| formula | symmetry | case | theory | remark | result | experiment |
|---|---|---|---|---|---|---|
| Ir$_8$Rh$_2$Co | C2/m | (001)-oriented surface, 5.8-Å-thick slab | r2SCAN+rVV10 | - | E$_{vac}$ − E$_F$ 5.05 eV | - |
| TaCo$_2$Cu | P4/mmm | neutral copper-on-cobalt antisite defect, relative to the pure elements, supercell of 32 atoms | PET-OMat-S (machine-learned potential) | - | formation enthalpy 1.03 eV | - |
| zircon-type TmVO$_4$ | - | (100)-oriented surface, 3.5-Å-thick slab | HSE06 | - | calculated bandgap energy 4.84 eV | bulk TmVO4 (I41/amd): band gap 3.7 eV (optical measurement) |
| In$_8$BiAs$_9$ | R3m | far configuration | r2SCAN | - | a 13.10 angstrom; lattice parameter c 21.38 angstrom; shortest Bi···Bi pair distance d$_{min}$ 7.016 angstrom | - |
| PtCu$_2$Al | I$\bar{4}$m2 | - | PBEsol | - | elastic Debye temperature θ$_D$ 324.6 K | - |
| WCo2Pt | I-4m2 | - | SevenNet-l3i5 (machine-learned potential) | - | polycrystalline shear modulus in the Voigt-Reuss-Hill approximation 47.06 GPa; isotropic Young's modulus in the Voigt–Reuss–Hill (VRH) scheme 133.6 GPa; elastic stiffness coefficient c$_{11}$ 295.1 GPa; elastic stiffness coefficient c$_{12}$ 294.5 GPa; elastic stiffness coefficient c$_{13}$ 217.0 GPa; elastic stiffness coefficient c$_{33}$ 430.1 GPa | - |
| Zr$_2$TiC$_3$ | I4/mmm | neutral hydrogen at an interstitial site, relative to the pure elements, supercell of 30 atoms | SCAN+rVV10 | doubtful: it includes the strain energy of another functional's geometry | formation enthalpy 0.45 eV | - |
| Hf$_2$CoAu | P2$_1$/m | (100)-oriented surface, 10.0-Å-thick slab | HSE06 | doubtful: it includes the strain energy of another functional's geometry | γ$_{surf}$ 1.78 J m-2 | - |
| KNaCu2S2 | Imm2 | - | HSE06 | - | formation energy from the elements -0.79 eV/atom | - |
| CaY2In9 | P4/mmm | Mg substituting for In (site 1 of 4), 1 in 18 | r2SCAN | - | mean density of states in a window of roughly ±0.4 eV centred on E$_F$ 0.401 states/eV per atom | - |
| Ni$_2$AgAl$_3$ | P4/mmm | (110)-oriented surface, 4.1-Å-thick slab | PBEsol | - | E$_{vac}$ − E$_F$ 4.61 eV | - |
| Ta$_4$Re$_2$MoIr | Pmmm | - | TPSS | - | mean density of states in a window of roughly ±0.4 eV centred on E$_F$ 0.491 states/eV per atom | - |
| tetragonal AgTaO$_3$ | - | (100)-oriented surface, 11.0-Å-thick slab | HSE06 | - | calculated lowest direct band-gap energy E$_{dir}$ 4.089 eV | - |
| MnNiN$_2$ | I$\bar{4}$2d | (110)-oriented surface, 4.5-Å-thick slab | HSEsol | - | calculated bandgap energy 0.00 eV | - |
| Mo2VSe2Te4 | P3m1 | neutral Se vacancy (site 2 of 2), 36-atom cell | r2SCAN+rVV10 | - | average outward movement of the atoms coordinating the defect site 0.330 angstrom; greatest distance moved by any host atom 1.843 angstrom | - |
| Hf$_5$NbIn$_2$ | I4/mmm | - | HSE06 | doubtful: it includes the strain energy of another functional's geometry | formation energy from the elements -0.10 eV/atom | - |
| Mo$_4$Cr$_3$ | P6/mmm | - | LDA | - | mean density of states in a window of roughly ±0.4 eV centred on E$_F$ 1.015 states/eV per atom | - |
| MoB | Pnma | - | RPA@r2SCAN | - | formation energy from the elements -0.47 eV/atom | MoB (I41/amd): formation enthalpy -104 kJ/mol (at 298 K) |
| RhCu$_3$Al$_6$ | P3m1 | substitutional indium on the aluminum site (site 1 of 6), 1/18 substitution | MACE-MPA-0 (machine-learned potential) | - | energy of substitution 0.67 eV | - |
| yuanjiangite (AuSn) | - | substitutional iron on the gold site, 1/16 substitution | PBEsol | - | energy of substitution 0.95 eV | - |
| InAl$_2$N$_2$P | Cm | neutral vacant phosphorus site (next to 4 Al), supercell of 36 atoms | PBEsol | doubtful | M$_{tot}$ per cell 0.333 Bohr magnetons; maximum spin magnetic moment on a single atom 0.020 Bohr magnetons | - |
| Ni2Pt2Ag5 | Immm | - | HSE06 | doubtful: it includes the strain energy of another functional's geometry | formation energy from the elements -0.01 eV/atom | - |
| Zr$_2$Rh$_2$Ag | P4/mbm | - | SevenNet-l3i5 (machine-learned potential) | - | V/N 18.6 Å^3/atom | - |
| Cu$_5$Sn | F$\bar{4}$3m | substitutional zinc on the tin site, 1/4 substitution | HISS | - | mean density of states in a window of roughly ±0.4 eV centred on E$_F$ 0.289 states/eV per atom | - |